Calculations on Hf₃Pt₂S₇Se₃ (P3m1) with GLLB-SC yield an average electron effective mass of 0.65 m_0.
With r2SCAN, we obtain for YRuIn5 (P4/mmm) a ΔHf of -0.40 eV per atom.
Calculations on cinnabar-type mercury selenide (P3₂21) with TASK yield an average electron effective mass of 0.45 m_0. In experiments on HgSe (zinc blende, F-43m), the electron mass is 0.03 m_e.
With BEEF-vdW, we obtain for CuGeF₆ (P-3) a magnetic moment of 0.20 μ_B/atom.
Calculations on CsCaBiBr6 (P-31m) with HSE06 yield a ρ of 3.712 g/cm³, an average distance from each atom to its closest neighbor of 2.960 angstrom, a cell length a of 7.657 angstrom and a c of 15.18 angstrom.
Calculations on Mg₂SnZnO₄ (P2/m) (pressurized to 4 GPa) with HSE06 yield a cell volume per atom of 11.1 Å³/atom.
With MACE-MPA-0 (machine-learned potential), we obtain for HfAu₅Zn₄ (P4/mmm) ((001)-plane biaxial strain: +2%) a cell volume per atom of 17.0 Å³/atom.
With PET-OMat-S (machine-learned potential), we obtain for Ta₂Ir₃Co₃ (P-6m2) a cell volume per atom of 13.8 Å³/atom.
With mTASK, we obtain for W₂Ir₃Co₃ (P-6m2) a D(E) averaged from about 0.2 eV below to about 0.2 eV above EF of 0.430 states/eV per atom, a spin polarisation near the Fermi level of -25.46 % and a maximum local spin moment of 1.756 μ_B.
With PBEsol, we obtain for Lu₂MnIr₄As₃ (P-4m2) (constrained to the La₂MnIr₄As₃ lattice) a D(E) averaged from about 0.2 eV below to about 0.2 eV above EF of 0.497 states/eV per atom, a spin polarisation near the Fermi level of 0.85 % and a maximum local spin moment of 2.261 μ_B.
With r2SCAN, we obtain for TaIrNi₂ (P4/mmm) a cell volume per atom of 13.1 Å³/atom.
Calculations on W5Te8 (C2/m) (-0.75% uniaxial strain along [001]) with PBEsol yield a D(E) averaged from about 0.4 eV below to about 0.4 eV above EF of 0.552 states/eV per atom, a strain energy Es of 0.513 meV per atom and a σ (uniaxial, tension positive) of -0.979 GPa.
With MN15-L, we obtain for HfPtS₃Te (P3m1) (+1.5% axial strain in the [0001] direction) a calculated bandgap energy of 0.52 eV.
Calculations on LaNbP₂ (R-3m) with LDA yield a calculated bandgap energy of 0.00 eV.
With rVV10, we obtain for silver(II) fluoride (Cmce) ((010)-plane biaxial strain: +0.5%) a D(E) averaged from about 0.2 eV below to about 0.2 eV above EF of 0.630 states/eV per atom, a strain energy Es of 0.259 meV per atom and a half-trace of the in-plane stress tensor (compression negative) of 0.652 GPa.
Calculations on FeNi₂Ge (Fm-3m) with SevenNet-0 (machine-learned potential) yield a C11 of 157.4 GPa, a C12 of 185.3 GPa and a C44 of 28.33 GPa.
Calculations on YFeIrSi2 (I-4m2) (+1% biaxial strain in the (001) plane) with r2SCAN yield an out-of-plane strain ε⊥ for the (001) orientation of -0.710 %.
Calculations on CoCu₂Al₄ (C2/m) with HSE06 yield a D(E) averaged from about 0.2 eV below to about 0.2 eV above EF of 0.316 states/eV per atom.
With r2SCANh, we obtain for nitrogen (P-1) (under uniaxial strain of +1.5% in the [010] direction, other dimensions fixed) a calculated minimum vertical band gap of 8.716 eV. As measured, N2 (Pa-3) has an optical gap of 8.5 eV (film, 6 K, VUV absorption).
With MS1, we obtain for Sr₂Ca₂Sb₂Se (I4/mmm) a ΔHf of -1.27 eV per atom.
With LDA, we obtain for silicon (C2/m) a lowest ω_opt(Γ) (< 0 if imaginary) of 77.76 1/cm.
Calculations on Fe3Pd3Pt2Ni2 (Pm) with PBEsol yield a magnetic moment of 1.17 μ_B/atom.
Calculations on Sc₈AsP₅Se₂ (Immm) with PBEsol yield a D(E) averaged from about 0.4 eV below to about 0.4 eV above EF of 0.254 states/eV per atom.
With r2SCAN, we obtain for Sc₂ZrNiCu₂Al₃ (Amm2) ((100)-plane biaxial strain: +1.5%) a D(E) averaged from about 0.2 eV below to about 0.2 eV above EF of 0.472 states/eV per atom and a half-trace of the in-plane stress tensor (compression negative) of 1.043 GPa.
With MACE-MPA-0 (machine-learned potential), we obtain for Sr₃Ga₂O₆ (R-3c) a C44 of 18.81 GPa, a Poisson's ratio from the Hill-averaged bulk and shear moduli of 0.342, a longitudinal acoustic velocity (polycrystalline average) of 4.527 km/s, a transverse sound velocity vt of the polycrystalline aggregate of 2.217 km/s and an elastic Debye temperature θD of 294.4 K.
With HSE06, we obtain for SrAg₃ (Pmmn) a ΔHf of -0.17 eV per atom.
Calculations on manganese disulfide (Fd-3m) (constrained to the TiS₂ lattice) with MS-PBEl yield a magnetic moment of 1.00 μ_B/atom.
Calculations on V7Ge (Pm-3) with PET-OMat-S (machine-learned potential) yield an arithmetic mean of the Voigt and Reuss shear moduli of 74.68 GPa, a Young's modulus (Voigt–Reuss–Hill average) of 196.7 GPa, a C11 of 281.5 GPa, a C12 of 127.6 GPa, a C44 of 73.21 GPa and a Poisson's ratio from the Hill-averaged bulk and shear moduli of 0.317.
With r2SCAN, we obtain for Al₄Te₃Se₃ (Cm) (remark: doubtful) an average electron effective mass of 0.43 m_0.
With r2SCAN, we obtain for TiGaH₆ (R-3m) a cell volume per atom of 6.5 Å³/atom.
Calculations on BaSrFe₂O₆ (P4/mmm) (120-degree spiral spin configuration) with WC (remark: doubtful) yield a magnetic moment of 0.00 μ_B/atom.
Calculations on ZrRuCo₄ (F-43m) ((001)-plane biaxial strain: -2%) with BEEF-vdW yield a magnetic moment of 1.06 μ_B/atom.